Simulation summary

* Ni$_{5}$Pt$_{2}$ [C2/m]: MACE-MPA-0 (machine-learned potential) energy of formation -0.06 eV per atom
* AgAuSn [F-43m]: DFT-r2SCAN energy of formation -0.05 eV per atom
* PtPdFe$_{2}$Te$_{8}$ [C2/m]: SevenNet-0 (machine-learned potential) energy of formation -0.30 eV per atom
* Al$_{2}$La$_{8}$Ge [C2/m]: r²SCAN+SOC (remark: doubtful: it includes the strain energy of another functional's geometry) energy of formation -0.34 eV per atom
* Ca2Ru3O10 [C2/m]: DFT-PBEsol energy of formation -1.57 eV per atom
* BiLiSrTe$_{3}$ [P2$_{1}$/m]: DFT (LDA) (remark: doubtful: it includes the strain energy of another functional's geometry) energy of formation -0.87 eV per atom
* InPtPdCa$_{2}$ [C2]: PET-OMAD-S (machine-learned potential) energy of formation -0.78 eV per atom
* Sn$_{2}$Hg$_{2}$Ag$_{4}$SeS$_{3}$Te$_{4}$ [Cm]: PET-OMAD-S (machine-learned potential) energy of formation -0.14 eV per atom
* AuN2Se [P-1]: OFR2 (remark: doubtful: it includes the strain energy of another functional's geometry) energy of formation -0.03 eV per atom
* WTi2VC4 [R3m]: SOGGA (remark: doubtful: it includes the strain energy of another functional's geometry) energy of formation -0.58 eV per atom
* SmCsS$_{2}$ [P6$_{3}$/mmc]: SevenNet-l3i5 (machine-learned potential) energy of formation -1.83 eV per atom
* Y2Cu2O5 [C2/m]: DFT (LDA) (remark: doubtful: it includes the strain energy of another functional's geometry) energy of formation -2.47 eV per atom [experimental value: Y2Cu2O5 (Pna21): formation enthalpy = -2210 kJ/mol (powder, 298.15 K)]
* Pt8ZnIn5Ga2 [Amm2]: DFT-r2SCAN energy of formation -0.47 eV per atom
* TiMo3N4 [P3m1]: DFT-HSE06 energy of formation -0.70 eV per atom
* Ca$_{2}$SiO$_{4}$ [C2/c]: DFT-PBEsol energy of formation -3.10 eV per atom [experimental value: Ca2SiO4 (phase not stated): formation enthalpy = -538 kcal/mol (298 K)]
* Ge$_{3}$Cl$_{8}$ [P2$_{1}$/c]: r²SCAN+rVV10 energy of formation -0.91 eV per atom